DFT results

DFT-PBE gives orthorhombic Zn2Hg2TeSe3 (Fmm2, #42) a density of 6.541 g/cm³, a mean distance to the nearest neighbour of 2.579 Å, a lattice constant a of 8.546 Å, a lattice constant b of 8.634 Å, a lattice constant c of 12.34 Å and a mean distance from the Hg site to its 4 nearest neighbours of 2.741 Å. DFT-PBE predicts that hexagonal TaWSb2 (P-6m2, #187) has a density of 12.22 g/cm³, a mean distance to the nearest neighbour of 2.769 Å, a lattice constant a of 3.575 Å, a lattice constant c of 7.469 Å and a mean distance from the Ta site to its 6 nearest neighbours of 2.813 Å. DFT-PBEsol gives cubic cobalt sulfoantimonide (P213, #198) ((001) in-plane biaxial strain of -2.4%) a density of 7.705 g/cm³, a mean distance to the nearest neighbour of 2.307 Å, a shortest distance from S to its first shell of neighbours of 2.233 Å, a longest distance from S to its first shell of neighbours of 2.506 Å and a strain normal to the (001) plane of 1.044 %. As measured, CoSbS (ullmannite type, high-pressure modification, P213) has a density of 7.08 g/cm³ (298 K, X-ray density). DFT-PBE gives tetragonal lithium hexafluoromolybdate(IV) (P42/mnm, #136) a density of 3.525 g/cm³, a mean distance to the nearest neighbour of 1.995 Å, a lattice constant a of 4.741 Å, a lattice constant c of 9.380 Å and a mean distance from the Mo site to its 6 nearest neighbours of 1.977 Å. As measured, it has a = 4.686, c = 9.191 Å (diffraction). rev-vdW-DF2 gives trigonal Sc2Ge2Se5 (P-3m1, #164) a density of 4.968 g/cm³, a mean distance to the nearest neighbour of 2.711 Å, a lattice constant a of 3.909 Å, a lattice constant c of 15.92 Å and a mean distance from the Se site to its first shell of neighbours of 2.767 Å. DFT-PBE gives monoclinic NiMgPd2O4 (C2/m, #12) a density of 6.617 g/cm³, a mean distance to the nearest neighbour of 1.952 Å, a lattice constant a of 12.02 Å, a lattice constant b of 2.952 Å, a lattice constant c of 5.141 Å and a β of the conventional cell of 98.10 °. DFT-PBEsol predicts that orthorhombic BaRbI3 (Pnma, #62) has a density of 4.451 g/cm³, a mean distance to the nearest neighbour of 3.453 Å, a lattice constant a of 9.076 Å, a lattice constant b of 5.132 Å, a lattice constant c of 19.33 Å and a mean distance from the Ba site to its 6 nearest neighbours of 3.459 Å. DFT-PBEsol gives tetragonal Ni3PtCo3Fe (P-4m2, #115) a density of 11.16 g/cm³, a mean distance to the nearest neighbour of 2.479 Å, a lattice constant a of 3.560 Å, a lattice constant c of 7.087 Å and a mean distance from the Fe site to its 12 nearest neighbours of 2.484 Å. DFT-PBE gives orthorhombic RuWHf2N4 (Pmmm, #47) a density of 13.26 g/cm³, a mean distance to the nearest neighbour of 2.212 Å, a lattice constant a of 3.191 Å, a lattice constant b of 4.429 Å, a lattice constant c of 6.186 Å and a mean distance from the W site to its 6 nearest neighbours of 2.217 Å. DFT-PBE gives tetragonal In2PAs (P-4m2, #115) a density of 4.974 g/cm³, a mean distance to the nearest neighbour of 2.615 Å, a lattice constant a of 4.294 Å, a lattice constant c of 6.075 Å and a shortest distance from In to another atom of 2.600 Å. r2SCAN+D3(BJ) predicts that hexagonal TaSTe (P-6m2, #187) has a density of 8.252 g/cm³, a mean distance to the nearest neighbour of 2.636 Å, a lattice constant a of 3.466 Å, a lattice constant c of 13.18 Å and a mean distance from the Ta site to its 6 nearest neighbours of 2.636 Å. DFT-PBE predicts that Pb2Al (I4/mmm) has a density of 8.902 g/cm³, a mean distance to the nearest neighbour of 3.146 Å, a lattice constant a of 3.572 Å, a lattice constant c of 12.90 Å and a mean distance from the Pb site to its 13 nearest neighbours of 3.494 Å. DFT-PBE gives B2 cobalt monoaluminide (Pm-3m, #221) ((001) in-plane biaxial strain of +0.5%) a density of 6.119 g/cm³, a mean distance to the nearest neighbour of 2.474 Å, a shortest distance from Co to its first shell of neighbours of 2.474 Å, a longest distance from Co to its first shell of neighbours of 2.474 Å and a strain normal to the (001) plane of -0.399 %. Measurements on unstrained CoAl (cubic, Pm-3m) find a density of 6.04 g/cm³ (theoretical density). DFT-r2SCAN gives trigonal Pb2Pt (P31m, #157) (remark: doubtful) a density of 12.92 g/cm³. DFT-PBEsol predicts that orthorhombic Co2NiB (Pnma, #62) has a density of 8.603 g/cm³, a mean distance to the nearest neighbour of 2.013 Å, a lattice constant a of 5.154 Å, a lattice constant b of 6.528 Å, a lattice constant c of 4.299 Å and a mean distance from the Ni site to its 2 nearest neighbours of 2.017 Å. DFT-PBE predicts that cubic calcium difluoride (Fm-3m, #225) ((001) in-plane biaxial strain of +1%) has a density of 3.045 g/cm³, a mean distance to the nearest neighbour of 2.400 Å, a shortest distance from F to its first shell of neighbours of 2.400 Å, a longest distance from F to its first shell of neighbours of 2.400 Å and a strain normal to the (001) plane of -0.514 %. In the lab, unstrained CaF2 (cubic, Fm-3m) shows a density of 3.18 g/cm³ (293 K). PBE+D3(BJ) gives ZrHfS2Se2 (P-3m1) a density of 5.938 g/cm³, a mean distance to the nearest neighbour of 2.611 Å, a lattice constant a of 3.664 Å, a lattice constant c of 11.83 Å and a mean distance from the Hf site to its 6 nearest neighbours of 2.550 Å. DFT-PBEsol predicts that monoclinic Li5In3O4 (Cm, #8) has a density of 4.408 g/cm³, a mean distance to the nearest neighbour of 1.891 Å, a lattice constant a of 6.220 Å, a lattice constant b of 6.409 Å, a lattice constant c of 8.376 Å and a β of the conventional cell of 91.01 °. DFT-PBEsol gives tetragonal InTlTe5 (I-4, #82) (I-4 atomic arrangement with 33% mixed pairs) a density of 6.796 g/cm³, a mean distance to the nearest neighbour of 2.879 Å, a lattice constant a of 7.977 Å and a lattice constant c of 22.05 Å. PBE+D3(BJ) predicts that trigonal TiMoSTe3 (P3m1, #156) has a density of 6.739 g/cm³, a mean distance to the nearest neighbour of 2.623 Å, a lattice constant a of 3.493 Å and a mean distance from the Ti site to its 3 nearest neighbours of 2.406 Å. DFT-PBEsol predicts that wurtzite beryllium selenide (P63mc, #186) has a density of 4.312 g/cm³, a mean distance to the nearest neighbour of 2.222 Å, a lattice constant a of 3.620 Å, a lattice constant c of 5.971 Å and a mean distance from the Se site to its 4 nearest neighbours of 2.224 Å. In the lab, BeSe (sphalerite, F-43m) shows a density of 4.315 g/cm³. DFT-PBEsol gives monoclinic WSeO6 (P21, #4) a density of 5.680 g/cm³, a mean distance to the nearest neighbour of 1.731 Å, a lattice constant a of 4.094 Å, a lattice constant b of 7.341 Å, a lattice constant c of 6.979 Å and a β of the conventional cell of 90.04 °. DFT-PBE predicts that tetragonal AlCoBi2O6 (P4/mmm, #123) has a density of 9.087 g/cm³, a mean distance to the nearest neighbour of 2.050 Å, a lattice constant a of 3.799 Å, a lattice constant c of 7.594 Å and a mean distance from the Co site to its 6 nearest neighbours of 1.895 Å. PBE+D3(BJ) predicts that TaMoS4 (P-6m2) has a density of 6.208 g/cm³, a mean distance to the nearest neighbour of 2.433 Å, a lattice constant a of 3.228 Å, a lattice constant c of 12.01 Å and a mean distance from the Ta site to its 6 nearest neighbours of 2.450 Å. DFT-PBE predicts that orthorhombic HfZrSr2O6 (Amm2, #38) has a density of 6.238 g/cm³, a mean distance to the nearest neighbour of 2.185 Å, a lattice constant a of 8.308 Å, a lattice constant b of 5.872 Å, a lattice constant c of 5.904 Å and a mean distance from the Zr site to its 4 nearest neighbours of 2.070 Å. DFT-PBEsol gives Co2PtMn (Pmmm) (remark: not the ground state) a density of 13.23 g/cm³, a mean distance to the nearest neighbour of 2.443 Å, a lattice constant a of 2.591 Å, a lattice constant b of 3.414 Å, a lattice constant c of 5.219 Å and a mean distance from the Mn site to its 12 nearest neighbours of 2.500 Å. DFT-PBE gives monoclinic Sc4O3Se3 (P2/m, #10) a density of 4.010 g/cm³, a mean distance to the nearest neighbour of 2.271 Å, a lattice constant a of 7.122 Å, a lattice constant b of 3.390 Å, a lattice constant c of 8.327 Å and a β of the conventional cell of 106.8 °. DFT-PBEsol predicts that tetragonal RuHfPb2O6 (P4/mmm, #123) has a density of 10.12 g/cm³, a mean distance to the nearest neighbour of 2.156 Å, a lattice constant a of 4.008 Å, a lattice constant c of 8.073 Å and a mean distance from the Ru site to its 6 nearest neighbours of 1.994 Å. DFT-PBEsol predicts that chalcopyrite copper gallium ditelluride (I-42d, #122) has a density of 6.027 g/cm³, a mean distance to the nearest neighbour of 2.566 Å, a lattice constant a of 5.984 Å, a lattice constant c of 11.95 Å and a mean distance from the Ga site to its 4 nearest neighbours of 2.642 Å. In experiments on CuGaTe2 (I-42d), the density is 5.95 g/cm³ (chalcopyrite, 298 K) and a = 6.013, c = 11.92 Å (chalcopyrite). DFT-PBEsol gives trigonal ZrGe2SiO8 (P3, #143) a density of 2.802 g/cm³, a mean distance to the nearest neighbour of 1.707 Å, a lattice constant a of 5.319 Å, a lattice constant c of 9.495 Å and a mean distance from the Zr site to its 4 nearest neighbours of 1.949 Å. DFT-PBEsol gives β-Si3N4 (P63/m) (started as P63) a density of 3.176 g/cm³, a mean distance to the nearest neighbour of 1.737 Å, a lattice constant a of 7.628 Å, a lattice constant c of 2.912 Å and a shortest distance from Si to another atom of 1.734 Å. Experiment gives it a density of 3200 kg/m³ (β) and a = 7.606, c = 2.909 Å (β). DFT-PBE predicts that rhombohedral lithium gallium ditelluride (R-3m, #166) has a density of 5.517 g/cm³, a mean distance to the nearest neighbour of 2.894 Å, a lattice constant a of 4.036 Å and a mean distance from the Li site to its 6 nearest neighbours of 2.996 Å.